rhombohedral ordered Mg0.5Cd0.25Zn0.25S (R-3m, #166) by PBEsol -> G_VRH 43.04 GPa, E_VRH 110.3 GPa, C11 142.7 GPa, C12 56.98 GPa, C13 52.52 GPa
rhombohedral ordered Sn1.5Ge1.5N4 (R3, #146) by PET-MAD-S 1.6 (machine-learned potential) -> bulk modulus B 149 GPa
TiSiC2 (P63mc), -1.5% biaxial strain in the (0001) plane by PBEsol -> frequency of the lowest Γ-point optical mode (negative values denote imaginary frequencies) 57.62 cm^-1
monoclinic InGa3Al2N6 (Cm, #8), under biaxial strain of -1% in the (001) plane by mBJ -> me* 0.28 mₑ
WPt (Cmmm), on the lattice of WAl by PBEsol -> mean distance to the closest neighbouring atom 2.685 Å, mean distance d_avg of the 14 nearest atoms from the Pt site 2.876 Å
Ru7Co (Pmmm) by revPBE -> net spin moment 0.15 μB per atom
cubic Zn3Sb2P4 (P-43m, #215) by MACE-MPA-0 (machine-learned potential) -> bulk modulus B 53 GPa
SiPb (P63mc), at 2 GPa by LDA -> V/N 27.6 Å3/atom
HfTaTe4, sheet, +1% biaxial strain in its plane by PBEsol -> work function φ 4.55 eV
orthorhombic CoCu2Al (Immm, #71), under biaxial strain of +1.5% in the (001) plane by PET-OMat-S (machine-learned potential) -> elastic strain energy 5.165 meV per atom, average of the two in-plane principal stresses (tension taken as positive) 4.426 GPa
NaMgAs (P4/nmm), -0.75% biaxial strain in the (001) plane by r²SCAN+rVV10 -> V/N 22.3 Å3/atom [experimental value: unstrained NaMgAs (P4/nmm): volume = 23.26 Å³/atom (diffraction)]
trigonal Ge2Y2Te5 (P-3m1, #164), -1% [1-100] uniaxial strain by PBE0@PBE -> calculated electronic band gap 1.87 eV
tetragonal CZTSe (Cu2ZnSnSe4) (I-42m, #121), under biaxial strain of +1.5% in the (100) plane by PBE -> frequency of the lowest Γ-point optical mode (negative values denote imaginary frequencies) 58.04 cm^-1
Mo3S5Te, sheet, in-plane εxx = εyy = +0.5% by PBE -> calculated minimum direct energy gap 1.451 eV
monoclinic ordered AlP0.2As0.4Sb0.4 (Cm, #8) by MACE-MPA-0 (machine-learned potential) -> bulk modulus B 68 GPa
tetragonal LaInPb (I4_1md, #109) by SevenNet-0 (machine-learned potential) -> V/N 32.1 Å3/atom